DFT results

- CaCN2 (P63/mmc, no. 194): DD-RSH-CAM calculated band-gap energy 6.10 eV
- SrSi2-type BaSi2, +0.5% [001] uniaxial strain: GW (G0W0 from r²SCAN) (remark: doubtful) calculated band-gap energy 0.33 eV; vs lab value: unstrained BaSi2 (phase not stated): band gap 1.3 eV (indirect, approximate)
- Ba2CaWO6 (C2/m, no. 12): rev-vdW-DF2 calculated band-gap energy 2.84 eV; vs lab value: Ba2CaWO6 (I4/m): optical gap 3.6 eV (at room temperature, from the onset of optical absorption)
- NiPtGe (F-43m), on the lattice of PdPtGe: r2SCAN meta-GGA calculated band-gap energy 0.00 eV
- ZrO2 (P42/nmc): WC calculated band-gap energy 4.02 eV; vs lab value: band gap 5.8 eV (tetragonal)
- Mg2ScNbO6 (Fm-3m, no. 225): DD-r²SCANH calculated band-gap energy 3.20 eV
- LaSb2 (P21/c, no. 14): r2SCAN meta-GGA calculated band-gap energy 0.00 eV; vs lab value: LaSb2 (Cmce): band gap 0 eV (a metal, no gap)
- ScCdGa (P-6m2, no. 187), lattice parameters set to ScAgGa values: LDA (VWN) calculated band-gap energy 0.00 eV
- Ba3SrTaNbO9 (P3m1): DFT-LDA calculated band-gap energy 3.18 eV
- SrCaNCl (P-6m2): r²SCAN+D4 calculated band-gap energy 2.56 eV
- CdAl4P4Te (R3m, no. 160): BEEF-vdW calculated band-gap energy 0.38 eV
- Na2ThBr6 (P-31m): HSE06+D3(BJ) calculated band-gap energy 5.44 eV